## Ca2ScO3 (space group #71)
r²SCAN results
volume: 12.6 Å³ per atom

## cubic perovskite BaPaO3
r²SCAN results
volume: 18.1 Å³ per atom

## TiTa3C4 (space group #221)
r²SCAN results
volume: 10.9 Å³ per atom

## ThTe (space group Pm-3m)
r2SCAN+rVV10 results
volume: 28.4 Å³ per atom
experimental value: volume 28.02 Å³/atom (diffraction)

## monoclinic double perovskite Sr2CaMoO6
r²SCAN results
volume: 13.8 Å³ per atom
experimental value: volume 13.79 Å³/atom (diffraction)

## Ga4SiO8 (space group #12)
r²SCAN results
volume: 10.4 Å³ per atom

## MnAl3 (space group #139), ISPIN = 1
r²SCAN results
volume: 13.5 Å³ per atom

## Sc7SiS5 (space group #63)
r²SCAN results
volume: 18.5 Å³ per atom